DFT results

trigonal HfMo3N4 [P-3m1], -4.5% biaxial strain in the (0001) plane by r2SCAN → a 2.768 Å, unit-cell edge length c 11.74 Å, crystallographic density Dx 11.13 g/cm^3, avg. NN distance rNN 2.152 Å, shortest N nearest-neighbour distance 2.133 Å, distance from N to its farthest first-shell neighbor 2.234 Å
Sn2Si4C3Ge3 [Cm], +1.2% biaxial strain in the (010) plane by r2SCAN → a 19.33 Å, unit cell dimension b 3.544 Å, unit-cell edge length c 6.093 Å, crystallographic density Dx 4.805 g/cm^3, avg. NN distance rNN 2.098 Å, shortest C nearest-neighbour distance 1.912 Å
TiTaWSi6 [P2], +3% uniaxial strain along [001] by r2SCAN → a 4.722 Å, unit cell dimension b 6.468 Å, unit-cell edge length c 4.857 Å, crystallographic density Dx 7.550 g/cm^3, avg. NN distance rNN 2.534 Å, shortest W nearest-neighbour distance 2.563 Å
tetragonal CaO6SrZr2 [I-42m], -2% uniaxial strain along [001] by PBEsol → a 5.710 Å, unit-cell edge length c 8.122 Å, crystallographic density Dx 5.094 g/cm^3, avg. NN distance rNN 2.151 Å, shortest O nearest-neighbour distance 2.030 Å, distance from O to its farthest first-shell neighbor 2.095 Å
monoclinic CrMo2N4Nb [P2/m], +1.5% biaxial strain in the (100) plane by PBE → a 4.875 Å, unit cell dimension b 2.908 Å, unit-cell edge length c 5.671 Å, crystallographic density Dx 8.116 g/cm^3, avg. NN distance rNN 2.145 Å, shortest Cr nearest-neighbour distance 2.120 Å
MnBi2S4, sheet by PBEsol → a 3.880 Å, avg. NN distance rNN 2.650 Å, thickness between the outermost atoms 9.519 Å, shortest S nearest-neighbour distance 2.595 Å, distance from S to its farthest first-shell neighbor 2.691 Å
tetragonal CMoSi [I4mm], +1% biaxial strain in the (001) plane by r2SCAN → a 2.985 Å, unit-cell edge length c 8.593 Å, crystallographic density Dx 5.901 g/cm^3, avg. NN distance rNN 2.099 Å, shortest Mo nearest-neighbour distance 2.148 Å, distance from Mo to its farthest first-shell neighbor 2.148 Å
orthorhombic ordered Mg0.25Zn0.75O [Pmm2], -1.5% biaxial strain in the (001) plane by PBE → a 3.228 Å, unit cell dimension b 6.439 Å, unit-cell edge length c 4.705 Å, crystallographic density Dx 4.830 g/cm^3, avg. NN distance rNN 1.989 Å, shortest O nearest-neighbour distance 1.973 Å
colquiriite AlCaF6Li by PBEsol → a 5.003 Å, unit-cell edge length c 9.634 Å, crystallographic density Dx 2.989 g/cm^3, avg. NN distance rNN 1.888 Å; vs experimental value: a = 5.007, c = 9.642 Å (diffraction), density 2.99 g/cm³ (trigonal, 300 K)
trigonal Ga6S2Se3Te [P321], -3.6% biaxial strain in the (0001) plane by PBE+D3(BJ) → a 6.289 Å, unit-cell edge length c 16.39 Å, crystallographic density Dx 5.012 g/cm^3, avg. NN distance rNN 2.414 Å, shortest Ga nearest-neighbour distance 2.339 Å, distance from Ga to its farthest first-shell neighbor 2.619 Å
CuPt-ordered GaP0.5As0.5, +2.4% uniaxial strain along [0001] by PBE → a 3.962 Å, unit-cell edge length c 19.96 Å, crystallographic density Dx 4.505 g/cm^3, avg. NN distance rNN 2.431 Å, shortest Ga nearest-neighbour distance 2.420 Å, distance from Ga to its farthest first-shell neighbor 2.525 Å
NbS4W, free-standing 2D crystal by r2SCAN → a 3.273 Å, unit cell dimension b 5.689 Å, avg. NN distance rNN 2.422 Å, thickness between the outermost atoms 3.120 Å, shortest W nearest-neighbour distance 2.411 Å, distance from W to its farthest first-shell neighbor 2.425 Å
tetragonal ordered TiGe0.5Si0.5 [P4/mmm], at 8 GPa by PBE → a 2.766 Å, unit-cell edge length c 7.538 Å, crystallographic density Dx 5.659 g/cm^3, avg. NN distance rNN 2.692 Å
monoclinic Mo3S6Se2Ta [Pm] by PBE+D3(BJ) → a 5.580 Å, unit cell dimension b 3.222 Å, unit-cell edge length c 12.15 Å, crystallographic density Dx 6.225 g/cm^3, avg. NN distance rNN 2.432 Å, conventional unit-cell parameter β 90.09 deg
cubic CuO6SbSr2 [Fm-3m] by PBEsol → a 7.879 Å, crystallographic density Dx 6.199 g/cm^3, avg. NN distance rNN 2.126 Å
orthorhombic ordered AlAs0.25Sb0.75 [Cmmm] by r2SCAN → a 6.958 Å, unit cell dimension b 13.92 Å, unit-cell edge length c 3.454 Å, crystallographic density Dx 5.443 g/cm^3, avg. NN distance rNN 2.883 Å, shortest Al nearest-neighbour distance 2.746 Å
trigonal Ge2SbTe5V [P3m1] by rev-vdW-DF2 → a 4.160 Å, unit-cell edge length c 16.67 Å, crystallographic density Dx 6.356 g/cm^3, avg. NN distance rNN 2.876 Å
AlInGa2S6 [R3], +1.5% uniaxial strain along [11-20] by LDA → a 6.168 Å, unit-cell edge length c 16.60 Å, crystallographic density Dx 4.270 g/cm^3, avg. NN distance rNN 2.390 Å, shortest In nearest-neighbour distance 2.500 Å, distance from In to its farthest first-shell neighbor 2.695 Å
monoclinic N2OTiZr [Cc], -3% biaxial strain in the (001) plane by PBE → a 8.816 Å, unit cell dimension b 5.253 Å, unit-cell edge length c 5.831 Å, crystallographic density Dx 5.312 g/cm^3, avg. NN distance rNN 1.935 Å, shortest O nearest-neighbour distance 1.961 Å
2H-WSe2 [P63/mmc], +1.5% biaxial strain in the (0001) plane by rev-vdW-DF2 → a 3.352 Å, unit-cell edge length c 13.01 Å, crystallographic density Dx 8.969 g/cm^3, avg. NN distance rNN 2.556 Å, shortest W nearest-neighbour distance 2.556 Å, distance from W to its farthest first-shell neighbor 2.556 Å; vs experimental value: unstrained WSe2 (P63/mmc): a = 3.29, c = 12.97 Å (diffraction), density 9.32 g/cm³
monoclinic Fe2HgZn4 [P2/m] by PBE → a 8.968 Å, unit cell dimension b 2.672 Å, unit-cell edge length c 8.986 Å, conventional unit-cell parameter β 90.40 deg
monoclinic NiPr2Si2 [C2/m] by PBE → a 11.15 Å, unit cell dimension b 4.187 Å, unit-cell edge length c 10.34 Å, conventional unit-cell parameter β 118.1 deg
tetragonal AlO3Sc [I4/mcm], at 12 GPa by PBEsol → a 4.997 Å, unit-cell edge length c 7.102 Å, crystallographic density Dx 4.493 g/cm^3, avg. NN distance rNN 1.881 Å, shortest Al nearest-neighbour distance 1.775 Å, distance from Al to its farthest first-shell neighbor 1.849 Å; vs experimental value: AlO3Sc (perovskite, Pnma) at ambient pressure: density 4.28 g/cm³
orthorhombic BaCaO6Zr2 [Imm2] by PBE → a 5.917 Å, unit cell dimension b 8.238 Å, unit-cell edge length c 5.862 Å, crystallographic density Dx 5.298 g/cm^3, avg. NN distance rNN 2.191 Å, shortest O nearest-neighbour distance 2.090 Å
kesterite-type Cu2Se4SnZn, at 2 GPa by PBE → a 5.706 Å, unit-cell edge length c 11.40 Å, crystallographic density Dx 5.610 g/cm^3, avg. NN distance rNN 2.442 Å, shortest Zn nearest-neighbour distance 2.465 Å, distance from Zn to its farthest first-shell neighbor 2.465 Å; vs experimental value: Cu2Se4SnZn (I-4) at ambient pressure: density 5.643 g/cm³ (calculated from measured lattice parameters); Cu2Se4SnZn (tetragonal, I-4) at ambient pressure: a = 5.688 Å
trigonal Co3Cu2 [P3m1] by PBE → a 2.505 Å, unit-cell edge length c 20.80 Å, crystallographic density Dx 8.929 g/cm^3, avg. NN distance rNN 2.471 Å, shortest Cu nearest-neighbour distance 2.505 Å, distance from Cu to its farthest first-shell neighbor 2.585 Å
monoclinic AuIn3Sn [Cm] by PBEsol → a 22.10 Å, unit cell dimension b 3.498 Å, unit-cell edge length c 3.138 Å, crystallographic density Dx 9.129 g/cm^3, avg. NN distance rNN 3.005 Å, conventional unit-cell parameter β 98.10 deg
LuY2O4Cl [P4/mmm] by PBE → a 3.870 Å, unit-cell edge length c 8.920 Å, crystallographic density Dx 5.621 g/cm^3, avg. NN distance rNN 2.344 Å, shortest O nearest-neighbour distance 2.149 Å, distance from O to its farthest first-shell neighbor 2.354 Å
trigonal ordered Si1.5Ge0.5C [P3m1] by PBE → a 3.208 Å, unit-cell edge length c 8.833 Å, crystallographic density Dx 3.816 g/cm^3, avg. NN distance rNN 1.986 Å
baddeleyite-type TiO2 [P21/c], +2% biaxial strain in the (100) plane by PBEsol → a 4.741 Å, unit cell dimension b 4.964 Å, unit-cell edge length c 5.104 Å, crystallographic density Dx 4.489 g/cm^3, avg. NN distance rNN 1.913 Å, shortest Ti nearest-neighbour distance 1.876 Å; vs experimental value: unstrained TiO2 (akaogiite, P21/c): density 4.72 g/cm³
luzonite Al0.25Ga0.75As [P-43m] by PBE → a 5.759 Å, crystallographic density Dx 4.658 g/cm^3, avg. NN distance rNN 2.488 Å
rhombohedral AgF2Li [R-3m] by PBE → a 3.043 Å, unit-cell edge length c 18.89 Å, crystallographic density Dx 5.024 g/cm^3, avg. NN distance rNN 2.063 Å, shortest F nearest-neighbour distance 2.057 Å, distance from F to its farthest first-shell neighbor 2.079 Å